Task: estimate the rSCAN result for the TaVRu$_{2}$(110) surface [P4/mmm, tetragonal] (10.3 Å thick).
Answer: calculated band gap 0.0 eV

Task: estimate the LDA result for a free-standing 2D crystal of BN [P$\bar{6}$m2, hexagonal] (1-layer-thick film).
Answer: calculated band gap 4.6 eV
As measured, BN (P-6m2) has an optical gap of 5.83 eV (film, 1 layer, UV-vis absorption).

Task: estimate the PBE0@PBE result for MgZnSSe [P3m1, trigonal].
Answer: calculated band gap 3.4 eV

Task: estimate the LDA result for InGa5Se6 [Cm].
Answer: calculated band gap 0.6 eV

Q: What does revPBE give for WAl5 [P6322]?
A: The calculated band gap is 0.0 eV.

Q: What does HSE06@PBE give for HfGeO$_{4}$ [I$\bar{4}$m2, tetragonal]?
A: The calculated band gap is 4.7 eV.

Task: estimate the PBE+U result for the (001) surface of ZrTiO4 [P21212] (11.4 Å film).
Answer: calculated band gap 2.8 eV
Measurements on bulk ZrTiO4 (alloy, Pbcn) find a band gap of 3.65 eV (diffuse reflectance at room temperature).

Task: estimate the r2SCAN+rVV10 result for ReSTe [R3m, rhombohedral].
Answer: calculated band gap 0.0 eV